First-principles data

tetragonal dihafnium nitride [P42/mnm, tetragonal] was studied in HSE06 hybrid DFT (remark: doubtful: it includes the strain energy of another functional's geometry), where its energy of formation equals -1.3 eV/atom.

Within r2SCAN+D4, monoclinic Hg3Bi2S2Cl8 [C2/m, monoclinic] is found to have a theoretical band gap of 3.4 eV. When Hg3Bi2S2Cl8 (C2/m) is measured, the band gap is 3.26 eV (optical measurement).

tetragonal Ru3Ni2Cu [P4mm, tetragonal] was studied in DFT (PBEsol), where its volume equals 12 Å³/atom.

orthorhombic TiCrAs2 [Pmc21, orthorhombic] was studied in PET-OMat-S (machine-learned potential), where its energy of formation equals -0.5 eV/atom.

Within SevenNet-l3i5 (machine-learned potential), MnFe6Ge6 [P6/mmm] (-2% uniaxial strain along [11-20]) is found to have an energy relative to the unstrained cell of 2.772 meV/atom and a uniaxial stress, positive in tension of -3.343 GPa.

tetragonal cadmium telluride [P42/mnm, tetragonal] (+3.38% shear deformation between [001] and [110]) was studied in DFT (PBEsol), where its mean electron mass equals 0.07 m_e. As measured, unstrained CdTe (zincblende, F-43m) has an electron mass of 0.11 m_e (300 K).

HfRuCl6 [P-31m] was studied in r2SCAN meta-GGA (remark: doubtful: it includes the strain energy of another functional's geometry), where its energy of formation equals -1.5 eV/atom.

Within HISS, tetragonal Y3Si2C2 [I4/mmm, tetragonal] (same cell size and shape as U3Si2C2) (remark: doubtful: it relaxed to a cell whose proportions differ from the given one's by over 8%) is found to have a theoretical band gap of 0.0 eV.

Within MACE-MPA-0 (machine-learned potential), tetragonal MoCoCu2 [P4/mmm, tetragonal] is found to have a shear modulus (Hill average) of 57.95 GPa, a Young's modulus (Hill average) of 157.8 GPa, an elastic constant C11 of 253.0 GPa, an elastic constant C12 of 202.8 GPa, an elastic constant C13 of 147.9 GPa and an elastic constant C33 of 229.6 GPa.

Within r2SCAN meta-GGA, rhombohedral MnZrO3 [R3c, rhombohedral] (biaxially strained by +1.5% in the (0001) plane) is found to have a net moment of 0.0 μB/atom.

NaAuC2 [P4/mmm] was studied in HSE06 hybrid DFT, where its lattice constant a equals 3.794 Å, its lattice constant c equals 5.209 Å, its density equals 5.404 g/cm³, its mean distance to the nearest neighbour equals 1.802 Å, its shortest distance from Au to its first shell of neighbours equals 1.987 Å and its longest distance from Au to its first shell of neighbours equals 1.987 Å.

Within r2SCAN meta-GGA, monoclinic Sr3Zn4Si2 [C2/m, monoclinic] (under 3 GPa) is found to have a longest distance from Si to its first shell of neighbours of 2.471 Å and a change in volume of -5.656 %.

cubic ordered Cd0.5Hg0.5Se [Fd-3m, cubic] was studied in r2SCAN meta-GGA, where its energy of formation equals -0.4 eV/atom.

monoclinic LiCd2GaSe3S [Cm, monoclinic] (ordering with Cm symmetry, 67% of pairs unlike) was studied in B1WC, where its theoretical band gap equals 2.4 eV.

Within r2SCAN meta-GGA, PbSn2ZnTe4 [Pmm2] is found to have an energy of formation of -0.3 eV/atom.

NaZn2AlSe4 [I-42m] was studied in SG4, where its elastic constant C13 equals 44.28 GPa, its elastic constant C33 equals 55.71 GPa, its elastic constant C44 equals 20.38 GPa, its Poisson's ratio (Hill average) equals 0.364, its longitudinal speed of sound in a polycrystal equals 4.073 km/s and its transverse speed of sound in a polycrystal equals 1.881 km/s.